At the revPBE+D3 level, tetragonal lanthanum nickel oxide LaNiO2 (space group P4/mmm) shows a compression modulus of 152 GPa. At the DFT-LDA level, monoclinic NiP2 (space group C2/c) shows a formation enthalpy of -0.46 eV per atom. Experiment gives it a formation enthalpy of -129 kJ/mol, or -0.4457 eV/atom (powder, thermochemical tables). At the RPBE level, zinc-blende CdSe (space group F-43m) shows a calculated Eg^dir of 0.58 eV. Experiment gives CdSe (F-43m) a band gap of 1.67 eV (zincblende). According to r2SCAN meta-GGA, cubic NaBa4Sb3O12 (space group Im-3m) has an atomisation energy per atom of 4.92 eV per atom. At the LAK level, garnet-type Co3Al2Si3O12 shows a G_iso of 95.1 GPa, a tensile modulus (isotropic) of 244 GPa, an isotropic Poisson ratio ν of 0.281, an elastic tensor component C11 of 318 GPa, an elastic tensor component C12 of 119 GPa and an elastic tensor component C13 of 119 GPa. At the HSE06 hybrid DFT level, monoclinic potassium copper gallium selenide K2CuGa3Se6 (space group C2/c) shows an atomic volume of 26.8 A^3/atom. In the lab, it shows a volume of 26.18 Å³/atom (293 K, diffraction). At the vdW-DF2 level, MnBr2 (space group P-3m1) shows a μ_spin(Mn) of 4.43 μB. In the lab, it shows an ordered moment of 5 μB (CdI2 type, for Mn). According to r2SCAN0, M'-YTaO4 (using the r²SCAN-relaxed structure) has a calculated Eg^dir of 7.23 eV. Experiment gives YTaO4 (C2/c) a band gap of 5.0 eV (transmittance). At the MS2 level, beta-GaS shows an elastic tensor component C33 of 1.6 GPa, an elastic tensor component C44 of 1.7 GPa and an elastic tensor component C66 of 41.8 GPa. In experiments on it, the C33 is 36.4 GPa (β, neutron scattering), the C44 is 9.96 GPa and the C66 is 44.3 GPa (Brillouin scattering by Polian et al.). According to rVV10, the gallium arsenide GaAs has a compression modulus of 58 GPa. When GaAs (F-43m) is measured, the bulk modulus is 75.4 GPa (zincblende). At the vdW-DF-cx level, orthorhombic PbCuAsS3 (space group Pmn21) shows a calculated bandgap of 0.76 eV. Measurements on it find a band gap of 1.33 eV (295 K). According to optB86b-vdW, chalcocyanite (CuSO4) has an atomic volume of 11.4 A^3/atom. As measured, it has a volume of 11.27 Å³/atom (100 K, diffraction).